According to r2SCAN, AgLuSn (P31m) has a density of states within about 0.4 eV of the Fermi energy of 0.156 states/eV per atom.
At the r2SCAN level, a Zn_{Cu} center in CuF6K2Ni (I4/mmm) (substituted fraction x = 1/4) (remark: doubtful) shows an energy of substitution of -2.05 eV.
At the PBEsol level, the (0001) Mo2Ta5 surface (R-3m) (13.0 Å thick film) shows a work function Φ of 3.77 eV.
According to r2SCAN, a P_{Se} center (next to 1 Hf and 2 Ti) in a sheet of HfSe8Ti2V (substituted fraction x = 1/16) has a density of states within about 0.4 eV of the Fermi energy of 0.306 states/eV per atom, a spin polarisation near the Fermi level of 51.69 %, a total spin moment per cell of 1.779 μ_B and a highest spin moment of any atom of 1.266 μ_B.
According to PBEsol, a Cr_{Ge} center in kesterite-type Cu2GeTe4Zn (substituted fraction x = 1/4) has a total spin moment per cell of 2.005 μ_B and a highest spin moment of any atom of 2.696 μ_B.
At the r2SCAN level, an Al_{Zn} center (site 1 of 2) in As3Sr2Zn2 (C2/m) (substituted fraction x = 1/12) shows a cell parameter a of 16.21 angstrom, a b of 4.287 angstrom, a c-axis lattice parameter of 11.99 angstrom, an average distance from the impurity site to the 4 nearest atoms of 2.513 angstrom and an atomic volume change ΔΩ/Ω0 of 0.374 %.
According to r2SCAN+rVV10, InS3Sc (P2_1/m) has a formation energy of -1.49 eV per atom.
At the HSE06 level, a neutral Vac_{Ga} center (site 3 of 3) in Al2As3Ga3N2 (Cm) (40 atoms/cell) shows a calculated width of the largest electronic gap close to EF of 0.377 eV and a calculated HOMO-LUMO gap of 0.000 eV.
According to SevenNet-l3i5 (machine-learned potential), MgS2Te2Zn3 (Pmm2) has a volume of 25.6 Å³ per atom.
At the PBEsol level, Mo6PS7Sr (P1) (dopant pair: middle) (remark: doubtful: the cells may differ in a second way, such as a distortion that only some of them made, so their differences needn't come from the stated change) shows a density of states within about 0.4 eV of the Fermi energy of 0.491 states/eV per atom.
According to PET-OMat-S (machine-learned potential), Au2BiMg (P4/mmm) (remark: without LO-TO splitting) has a top zone-centre optical mode of 214 cm-1.
According to r2SCAN, FSSm (P4/nmm) has a volume of 17.5 Å³ per atom. As measured, it has a volume of 17.18 Å³/atom (diffraction).